Calculated properties

* K$_2$Si$_2$O$_5$ (potassium disilicate) [Cc]: AM05 volume 15.8 Å³ per atom [experiment: volume = 15.15 Å³/atom (150 K, diffraction)]
* L12 ErPt$_3$: revPBE+D3 volume 16.4 Å³ per atom [experiment: volume = 16.63 Å³/atom (diffraction)]